Calculated properties

1. Zn2V3O8 (P63mc): r2SCAN+U (remark: the magnetic order is undecided) highest magnetic moment on any atom 0.81 Bohr magnetons, spontaneous magnetization 0.26 T, ferromagnetic stabilization energy relative to the lowest competing magnetic order 1 meV per magnetic atom
2. Al₄Co₂₅(211) slab (I4̄3m, cubic): r2SCAN surface formation energy 2.33 J/m2
3. InCo₃C(111) slab (Pm3̄m, cubic): r2SCAN surface formation energy 1.97 J/m2
4. Ag₃La₅(103) slab (P4/mmm, tetragonal): r2SCAN E_vac − E_F 3.03 eV
5. Ga₂Se₃(101̄0) slab (R3̄c, rhombohedral): r2SCAN IP 6.14 eV
6. Li3BO3 (P21/c): r2SCAN G 45 GPa, E 114 GPa
7. K₂C₃O₃N₃H (Cmcm, orthorhombic): r2SCAN net magnetic moment μ 0.00 μB/atom
8. Nb₂LiO₅ (Cmcm, orthorhombic): HSE06 theoretical electronic band gap 0.00 eV
9. Be₃N₂ (Ia3̄, cubic): an optimally tuned hybrid (PBE-based) theoretical E_g,dir − E_g,fund (OT hybrid functional) 0.00 eV, tuned percentage of short-range HF exchange 29.2 %, Wannier spread Ω of the orbital used for tuning 1.22 Å²
10. WCaBa₂O₆ (I4/m, tetragonal): r2SCAN atomic volume 14.8 Å^3/atom; vs experimental value: volume = 14.76 Å³/atom (diffraction)
11. AlSI (P2₁/m, monoclinic): r2SCAN mass density 3.15 g/cm3, formation energy with respect to competing phases 52 meV/atom, cohesive energy E_c 3.61 eV/atom
12. Rb₃AsS₄ (I4̄3m, cubic): HSE06 theoretical electronic band gap 3.40 eV
13. WY₂O₆ (I4̄2m, tetragonal): G0W0 with the Bethe-Salpeter equation (from r2SCAN) (remark: estimated for the indirect exciton, with the direct one at 5.14 eV) theoretical optical bandgap at the G0W0/BSE level 4.93 eV
14. MoHf₃N₄ (Pm3̄m, cubic): r2SCAN highest magnetic moment on any atom 1.04 Bohr magnetons, spontaneous magnetization 0.21 T, absolute spin polarisation at the Fermi level 21 %, ferromagnetic stabilization energy relative to the lowest competing magnetic order 18 meV per magnetic atom
15. Sc₂MgTe₄ (C2/m, monoclinic): rev-vdW-DF2 net magnetic moment μ 0.00 μB/atom
16. ZnMg₂N₂ (I4/mmm, tetragonal): r2SCAN enthalpy of formation -0.61 eV/atom
17. Si2Se (Imma): r2SCAN mass density 2.98 g/cm3, formation energy with respect to competing phases 61 meV/atom
18. KRbS (Pnma, orthorhombic): HSE06 theoretical electronic band gap 3.41 eV
19. AlFe₃Mn₂ (Cmmm, orthorhombic), double counting: fixed, bands: pbesol, kelvin: 600: PBEsol+DMFT at 600 K with a fixed double counting smaller of the magnetic-ion shares of the valence and conduction band edge states in DMFT, taken as 0 when no gap exists or a wide band sets it 0.00 %
20. AgCoF6 (P-1): r2SCAN+U atomic volume 13.1 Å^3/atom
21. HfMn3 (P3m1), (10-11) surface: r2SCAN surface formation energy 2.11 J/m2
22. RaSbO2I (Cmcm), (150) surface: r2SCAN+rVV10 surface formation energy 0.42 J/m2
23. Y₅GeSe₄ (I4/m, tetragonal): r2SCAN atomic volume 24.3 Å^3/atom
24. orthorhombic MnYbO₃: HSE06 highest magnetic moment on any atom 3.29 Bohr magnetons, spontaneous magnetization 1.05 T; vs experimental value: MnYbO3 (P63cm): ordered moment = 3.23 μB (for Mn, at 1.5 K, by neutron diffraction, on a powder)
25. MnF₆ (P1̄, triclinic): r2SCAN+U net magnetic moment μ 0.14 μB/atom
26. C₂ONSF (Pca2₁, orthorhombic): r2SCAN+D4 G 4 GPa, E 12 GPa
27. kagome Sn₂Fe₃, u: 7.6, double counting: fixed, bands: r2scan, kelvin: 600: r2SCAN+DMFT at 600 K with U = 7.6 eV and a fixed double counting smaller of the magnetic-ion shares of the valence and conduction band edge states in DMFT, taken as 0 when no gap exists or a wide band sets it 0.00 %
28. KLi2BO3 (Pnma): r2SCAN mass density 2.28 g/cm3, formation energy with respect to competing phases -4 meV/atom, cohesive energy E_c 5.00 eV/atom; vs experimental value: density = 2.25 g/cm³ (single crystal, calculated from the measured cell, X-ray diffraction)
29. Mn₂CeSi₂C (P4/mmm, tetragonal): r2SCAN highest magnetic moment on any atom 2.39 Bohr magnetons, spontaneous magnetization 0.00 T, absolute spin polarisation at the Fermi level 0.00 %, ferromagnetic stabilization energy relative to the lowest competing magnetic order -50 meV per magnetic atom
30. V₂CAs MAX phase: r2SCAN incompressibility 215 GPa
31. Co₂CaSi₂ (I4/mmm, tetragonal): r2SCAN exothermicity of reaction with solid S 4.10 eV per S atom, first-step mass gain due to S uptake 15.0 %
32. SrCuTeF (P4/nmm): HSE06 theoretical E_g (direct) 2.54 eV